ordered W₀.₅Mo₀.₅Se₂ (P6̄m2)
functional: r2SCAN+rVV10
mean linear thermal expansion at 300 K: 7.6 ppm/K
mean linear thermal expansion from 300 to 1000 K: 7.9 ppm/K
fully quasi harmonic thermal expansion at 300 K: 8.0 ppm/K
mean Gruneisen parameter at 300 K: 0.45
thermal pressure at 300 K: 0.82 MPa/K
zero point swelling: 0.27 % of volume

Sr₂TaN₃ (C2/c)
functional: r2SCAN
mean linear thermal expansion at 300 K: 9.9 ppm/K
mean linear thermal expansion from 300 to 1000 K: 10.7 ppm/K
fully quasi harmonic thermal expansion at 300 K: 10.5 ppm/K
mean Gruneisen parameter at 300 K: 1.14
thermal pressure at 300 K: 2.2 MPa/K
zero point swelling: 0.51 % of volume

bixbyite In2O3 (Ia-3)
functional: r2SCAN
mean linear thermal expansion at 300 K: 6.6 ppm/K
mean linear thermal expansion from 300 to 1000 K: 7.8 ppm/K
fully quasi harmonic thermal expansion at 300 K: 6.7 ppm/K
mean Gruneisen parameter at 300 K: 1.29
thermal pressure at 300 K: 3.2 MPa/K
zero point swelling: 0.66 % of volume
experiment: linear thermal expansion coefficient = 7.2 10⁻⁶/K (300 to 1273 K)

Zr₅Ir₃ (P6₃/mcm)
functional: r2SCAN
mean linear thermal expansion at 300 K: 10.7 ppm/K
fully quasi harmonic thermal expansion at 300 K: 11.7 ppm/K
electrons part of thermal expansion: 0.2 ppm/K
mean Gruneisen parameter at 300 K: 2.48
thermal pressure at 300 K: 5.2 MPa/K
zero point swelling: 0.28 % of volume

monoclinic Cu₆Sn₅
functional: r2SCAN
mean linear thermal expansion at 300 K: 18.1 ppm/K
fully quasi harmonic thermal expansion at 300 K: 21.0 ppm/K
mean Gruneisen parameter at 300 K: 2.17
thermal pressure at 300 K: 4.9 MPa/K
zero point swelling: 0.51 % of volume
volume at 300 K: 17.97 Å³/atom
experiment: linear thermal expansion coefficient = 16.3 10⁻⁶/K (polycrystal, 293 K, push-rod dilatometry from -50 to 200 C), volume = 17.78 Å³/atom (diffraction)

WSeS (P-3m1)
functional: r2SCAN+rVV10
mean linear thermal expansion at 300 K: 7.2 ppm/K
mean linear thermal expansion from 300 to 1000 K: 7.7 ppm/K
fully quasi harmonic thermal expansion at 300 K: 7.6 ppm/K
mean Gruneisen parameter at 300 K: 0.45
thermal pressure at 300 K: 0.85 MPa/K
zero point swelling: 0.31 % of volume

Pd₃TlH (Pm3̄m)
functional: r2SCAN
mean linear thermal expansion at 300 K: 25.0 ppm/K
fully quasi harmonic thermal expansion at 300 K: 35.0 ppm/K
mean Gruneisen parameter at 300 K: 3.78
thermal pressure at 300 K: 10.5 MPa/K
zero point swelling: 1.18 % of volume
volume at 300 K: 14.07 Å³/atom

ScRu2 (P63/mmc)
functional: r2SCAN
mean linear thermal expansion at 300 K: 7.9 ppm/K
mean linear thermal expansion from 300 to 1000 K: 8.4 ppm/K
fully quasi harmonic thermal expansion at 300 K: 8.3 ppm/K
electrons part of thermal expansion: 0.1 ppm/K
mean Gruneisen parameter at 300 K: 1.92
thermal pressure at 300 K: 4.8 MPa/K